Q: What does DFT (r2SCAN) give for a neutral missing Na atom in orthorhombic Na4Pd3AuPb4 (C222, No. 21) (24-atom supercell, elemental reference states) (remark: doubtful: it includes the strain energy of another functional's geometry)?
A: The ΔE_f is 0.65 eV.

Q: What does vdW-DF-cx give for the (100) surface of LaIr2Si2 (I4/mmm) (4.1 Å film) (remark: doubtful: it includes the strain energy of another functional's geometry)?
A: The specific surface energy is 2.29 J/m2.

Q: What does PET-OMat-S (machine-learned potential) give for the (100) surface of TiMoSi2 (Pmn21) (4.0 Å film)?
A: The specific surface energy is 1.87 J/m2.

Q: What does revPBE give for the alpha-WSi2(001) surface (t_film = 11.7 Å) (remark: doubtful: it includes the strain energy of another functional's geometry)?
A: The specific surface energy is 2.42 J/m2.

Q: What does r²SCAN+rVV10 give for a neutral missing Ba atom in tetragonal BaMn2As2 (I4/mmm, No. 139) (25-atom supercell, elemental reference states) (remark: doubtful: it includes the strain energy of another functional's geometry)?
A: The ΔE_f is 4.00 eV.

Task: estimate the SCAN result for the cubic K2PtBr6(111) surface (t_film = 5.8 Å) (remark: doubtful: it includes the strain energy of another functional's geometry).
Answer: specific surface energy 0.08 J/m2

Experiment gives MgO (Fm-3m) an ionisation energy of 9.1 eV (UPS).
Q: What does PBE0@PBE give for the MgO(001) surface (t_film = 12.6 Å)?
A: The ionisation energy is 6.89 eV.

Q: What does DFT (r2SCAN) give for monoclinic Hf6Al2CN (C2/m, No. 12)?
A: The DOS near E_F (about ±0.4 eV) is 0.479 states/eV per atom and the mixing enthalpy with respect to Cmcm Hf3AlN and Cmcm Hf3AlC is 0.737 meV per atom.

Q: What does DFT (r2SCAN) give for a neutral O vacancy (6-fold site) in SrCuO2 (Cmcm) (32-atom cell, from the pure elements) (remark: doubtful: it includes the strain energy of another functional's geometry)?
A: The ΔE_f is 4.27 eV.

Task: estimate the AM05 result for a neutral missing As atom (site 2 of 6) in trigonal ordered Ga0.5Al0.5As (P3m1, No. 156) (48 atoms per supercell) (remark: doubtful: the moment doesn't fit the electron count, so bands are partly filled on this k-mesh).
Answer: total magnetic moment per cell 0.778 Bohr magnetons and largest local magnetic moment (spin contribution) 0.042 Bohr magnetons

Task: estimate the PBE+D3(BJ) result for P substituting for S in Ga4Te2SeS (P3m1) (1 in 4).
Answer: energy of substitution 1.32 eV

Task: estimate the DFT (LDA) result for InGa3TeSe3 (P3m1) (under -0.75% of biaxial strain in the (0001) plane (on the ordered crystal's own axes)).
Answer: calculated maximum gap around the Fermi energy 0.325 eV and calculated electronic gap between occupied and empty levels 0.325 eV

Task: estimate the SevenNet-0 (machine-learned potential) result for monoclinic ordered Sn0.5Ge0.5Sb2Te4 (Cm, No. 8) (remark: doubtful: it includes the strain energy of another functional's geometry).
Answer: ΔE_f -0.16 eV atom⁻¹

Q: What does DFT-PBE give for a B atom occupying a Ge lattice site in alpha-cristobalite GeO2 (P4_12_12, No. 92) (1 in every 8 substituted)?
A: The energy of substitution is 0.36 eV.

Task: estimate the DFT-PBEsol result for the monoclinic Al2GeSiO7(010) surface (Cm, No. 8) (t_film = 11.8 Å).
Answer: conduction band minimum below the vacuum level 4.22 eV

Q: What does DFT-PBEsol give for the cubic MnCoAlSi(110) surface (F-43m, No. 216) (t_film = 4.0 Å) (remark: doubtful)?
A: The calculated bandgap energy is 0.00 eV.

Q: What does PBE+D3(BJ) give for a two-dimensional crystal of rhombohedral YScCl6 (R3, No. 146) (thickness of 2 layers) (remark: doubtful: the reference from which the result counts may be unsound)?
A: The conduction band minimum below the vacuum level is 4.11 eV.

As measured, NbC (Fm-3m) has a mean surface energy of 2.35 J/m².
Q: What does DFT-PBE give for the hexagonal NbC(10-10) surface (P6_3/mmc, No. 194) (t_film = 5.4 Å)?
A: The specific surface energy is 2.38 J/m2.

Task: estimate the DFT-PBE result for rhombohedral Cs2Tl2Cl3F3 (R3m, No. 160).
Answer: hole conductivity effective mass (directional harmonic mean) 1.081 m₀

Q: What does DFT (LDA) give for a neutral missing Na atom in orthorhombic NaCuSe (Cmme, No. 67) (+0.8% biaxial (110) strain, 24-atom supercell, elemental reference states) (remark: doubtful: it includes the strain energy of another functional's geometry)?
A: The ΔE_f is 1.57 eV.

Q: What does MACE-MPA-0 (machine-learned potential) give for tetragonal ordered Hf0.2Zr0.8O2 (I4/m, No. 87)?
A: The ΔE_f is -3.49 eV atom⁻¹.

Q: What does DFT (LDA) give for neutral antisite N on the As sublattice (site 1 of 3) in monoclinic B2NAs (Pm, No. 6) (24 atoms per supercell)?
A: The DOS near E_F (about ±0.4 eV) is 0.161 states/eV per atom.

Task: estimate the DFT (r2SCAN) result for the monoclinic Si5C3(010) surface (Cm, No. 8) (t_film = 8.0 Å) (remark: doubtful: so small a gap may close between the k-points).
Answer: calculated bandgap energy 0.06 eV

Task: estimate the DFT-PBE result for monoclinic NbZr2TiSi4 (Pm, No. 6).
Answer: density 5.485 g/cm3, nearest-neighbor distance averaged over all atoms 2.548 Å, unit-cell parameter a 6.797 Å, b 3.749 Å, c 10.35 Å and interaxial angle β in the conventional cell 90.06 deg

Task: estimate the MACE-MPA-0 (machine-learned potential) result for a neutral Hf vacancy (next to 4 C and 2 N) in Hf4C3N (Pm-3m) (32-atom cell, from the pure elements).
Answer: ΔE_f 6.42 eV

Task: estimate the EAM (force field) result for the hexagonal AlZr(11-20) surface (P-6m2, No. 187) (t_film = 9.2 Å).
Answer: specific surface energy 1.31 J/m2

Experimentally, MgSiAs2 (I-42d) has a band gap of 1.83 eV.
Task: estimate the HSE06@PBE result for chalcopyrite MgSiAs2.
Answer: calculated bandgap energy 1.75 eV

Task: estimate the DFT-PBE result for the tetragonal WTiO4(100) surface (I-4m2, No. 119) (t_film = 7.9 Å).
Answer: E_vac − E_F 3.88 eV

Q: What does DFT-PBEsol give for the tetragonal Hg3S2Se(100) surface (I-4m2, No. 119) (t_film = 4.2 Å)?
A: The specific surface energy is 0.17 J/m2.

Task: estimate the DFT-PBE result for CoNi2Si6 (P-3m1).
Answer: unit-cell parameter a 3.803 Å, c 9.414 Å, density 4.857 g/cm3, nearest-neighbor distance averaged over all atoms 2.314 Å and shortest interatomic distance d_min 2.289 Å

Q: What does revPBE give for a neutral Sn vacancy (next to 5 S and 1 Se) in a sheet of TiSn3S7Se (36-atom cell) (remark: doubtful)?
A: The conduction band minimum below the vacuum level is 5.40 eV.

Task: estimate the WC result for orthorhombic Co2C (Pnnm, No. 58).
Answer: DOS near E_F (about ±0.4 eV) 0.858 states/eV per atom